lithium protactinium oxide (Li₆PaO₆) [R3̄m, No. 166] was studied in r2SCAN, where its worst-axis ρ_0λ equals 67.6 ×10⁻¹⁶ Ω m² and its spin polarization P of the electric current equals -99 %.
Within r²SCAN+rVV10 shifted to the HSE06 gap, potassium platinum arsenide (K₂PtAs₂) [Cmcm, No. 63] is found to have a calculated absorption onset relative to the band gap of 0.61 eV, a direct optical absorption onset E_onset at 10 μm⁻¹ of 1.85 eV, a linear absorption coefficient (direct transitions, 589 nm) of 27 per μm and an ideal PCE at 0.5 μm absorber thickness (direct transitions only) of 17.7 %.
Within HSE06, strontium niobium oxynitride [P4mm, No. 99] is found to have a calculated minimum direct band gap of 3.34 eV and a calculated energy gap including spin-orbit interaction of 2.97 eV. When SrNbO2N (alloy, I4/mcm) is measured, the band gap is 1.9 eV (optical absorption edge).
Sc₂PdCu₂ intermetallic [P4/mbm, No. 127] was studied in r2SCAN, where its position of the reflectivity dip equals 510 nm and its R at the reflectance dip equals 38 %.
barium aluminum iridium oxide (BaAlIrO₆) [P312, No. 149] was studied in r²SCAN shifted to the HSE06 gap, where its ordinary-ray index of refraction at a wavelength of 589 nm equals 2.52 and its refractive index n in the crystallographic c direction at λ = 589 nm equals 2.44.
Y₂Pd₅Cu₅ intermetallic [Pmmm, No. 47] was studied in r2SCAN, where its enthalpy of formation equals -0.5 eV/atom.
Within r2SCAN, hafnium platinum antimonide (Hf₃Pt₄Sb₄) [I4̄2m, No. 121] is found to have a bulk/shear modulus ratio of 2.38, a longitudinal speed of sound of 4.10 km/s, a transverse sound velocity of 2.13 km/s, an average speed of sound of 2.38 km/s, a Debye temperature T_D of 249 K and a minimum lattice thermal conductivity κ_min of 0.58 W/mK.
strontium platinum rhodium oxide (SrPt₃Rh₄O₁₂) [Im3̄, No. 204] was studied in HSE06, where its calculated band gap in one spin channel equals 0.37 eV.
Within r2SCAN, La₂CuAuAl₆ intermetallic [P4mm, No. 99] is found to have an enthalpy of formation of -0.6 eV/atom.
rubidium potassium sodium selenide (RbKNa₂Se₂) [P4mm, No. 99] was studied in HSE06, where its calculated electronic band gap equals 3.0 eV.
Within r2SCAN, La₂NiGa₂ intermetallic [C2/m, No. 12] is found to have an occupation n_4s per Ga atom of 1.2, a Ga 4s-band center vs. E_F (occupied states) of -6.16 eV, an occupation n_4p per Ga atom of 2.2 and a Ga 4p-band center vs. E_F (occupied states) of -1.77 eV.
Fe₃Co₄Zn intermetallic [P4/mmm, No. 123] was studied in r2SCAN, where its imaginary part of the interband dielectric function at 0.5 eV equals 20, its imaginary part of the interband dielectric function at 0.75 eV equals 9.2, its imaginary part of the interband dielectric function at 1 eV equals 15, its imaginary part of the interband dielectric function at 1.25 eV equals 26, its imaginary part of the interband dielectric function at 1.5 eV equals 30 and its imaginary part of the interband dielectric function at 2 eV equals 24.
copper(III) fluoride [Im3̄, No. 204] was studied in r2SCAN, where its calculated hydrostatic deformation potential of the lowest direct gap (dE/d ln V) equals -0.98 eV, its d ln μ/d ln V of the magnetic moment μ equals -0.38 and its bulk modulus B equals 62.2 GPa.
YMg₉Zn₃ intermetallic [C2/m, No. 12] was studied in r2SCAN, where its ħω_p equals 4.65 eV, its r.m.s. Fermi speed equals 7.50 ×10⁵ m/s, its ρ_0 × λ equals 18.0 ×10⁻¹⁶ Ω m², its minimum plasma energy ħω_p equals 4.00 eV, its maximum plasma frequency equals 5.63 eV and its electrical resistivity times electron mean free path (ρ·λ) for transport along the best axis equals 13.1 ×10⁻¹⁶ Ω m².
TaPt₂Cu₂ intermetallic [C2/m, No. 12] was studied in r2SCAN, where its real part ε_1 of the complex permittivity for 633 nm light equals 8.1 and its imaginary permittivity ε″ at 633 nm equals 27.
Within r2SCAN, nickel rhodium selenide (NiRhSe₆) [P1̄, No. 2] is found to have a max. atomic-sphere spin moment m_s of 0.17 μB.
Within r2SCAN, ZrRu₃Ga₂ intermetallic [P4/mmm, No. 123] is found to have a first-neighbor distance r(Ru–Ga) of 2.64 Å and a first-neighbor distance r(Zr–Ru) of 2.75 Å.
lanthanum chromium iron phosphide (LaCrFeP₂) [I4̄m2, No. 119] was studied in r2SCAN, where its reflectance at 450 nm equals 42 %, its reflectance at 550 nm equals 50 %, its reflectance at 633 nm equals 52 % and its reflectance at 650 nm equals 52 %.
Within r2SCAN, Mg2ScPaN4 [P2/m] is found to have an energy offset between the first and second valence bands of 0.09 eV.
LaNi6Ge4 [P-6m2] was studied in r2SCAN, where its first-neighbor distance r(Ni–Ge) equals 2.38 Å and its first-neighbor distance r(La–Ge) equals 3.01 Å.
Pd4Pt [I4/m] was studied in r2SCAN, where its Pd 4d partial density of states at the Fermi level per eV per Pd atom equals 1.19 and its Pt 5d partial density of states at the Fermi level per eV per Pt atom equals 1.31.
cesium scandium protactinium telluride (Cs₂Sc₂PaTe₆) [C2/m, No. 12] was studied in HSE06, where its calculated minimum direct band gap equals 2.03 eV.
titanium gold carbide (Ti₂AuC) [Cmcm, No. 63] was studied in r2SCAN, where its density of electronic states at ε_F equals 0.66 per eV per atom.
francium sodium indium bromide (Fr₂NaInBr₆) [Fm3̄m, No. 225] was studied in r²SCAN+rVV10, where its bulk/shear modulus ratio equals 1.73, its longitudinal speed of sound equals 2.72 km/s, its transverse sound velocity equals 1.55 km/s, its average speed of sound equals 1.73 km/s, its Debye temperature T_D equals 158 K and its minimum lattice thermal conductivity κ_min equals 0.31 W/mK.